Computed values

Ca6MoO8 (Fm-3m); r2SCAN+U+rVV10; magnetization M: 0.00 Bohr magnetons per atom
Dy2Co2I (P63/mmc); r2SCAN meta-GGA; crystal density: 8.18 g/cc; formation energy with respect to competing phases: -34 meV atom⁻¹; DOS(E_F): 0.42 per eV per atom
Rb2Cd2O3 (P21/c, #14); DD-r2SCANH with spin-orbit coupling; calculated band gap E_g: 2.79 eV
zinc-blende magnesium telluride; G₀W₀@r2SCAN; calculated fundamental band gap from G₀W₀: 4.17 eV [experiment: band gap 3.6 eV]
TaNb8 (I4/mmm, #139), (100) face; r2SCAN meta-GGA; electron work function: 3.56 eV
Ag4SiSe4 (I-4, #82); a fit to the RPA's screening (on r2SCAN's bands); range-separation parameter μ: 1.27 Å⁻¹
rhombohedral lead zirconate (R3m, #160); the study of doping limits (r2SCAN, against HSE06's band edges); p-type doping limit above the VBM: 0.87 eV
lithium strontium orthosilicate (P3121, #152); r2SCAN meta-GGA; conduction-band effective mass: 0.67 m_0
Ba3CuAu2 (Pnma, #62); r2SCAN+rVV10; incompressibility: 30 GPa
Ti3GeC (Cmcm, #63), (010) face; r2SCAN meta-GGA; E_surf: 2.06 J/m²
AlTeI (Pnnm); r2SCAN+rVV10; V/N: 36.0 A^3/atom
Zr3ZnN (Cmcm, #63), (011) face; DFT (PBEsol); electron work function: 3.60 eV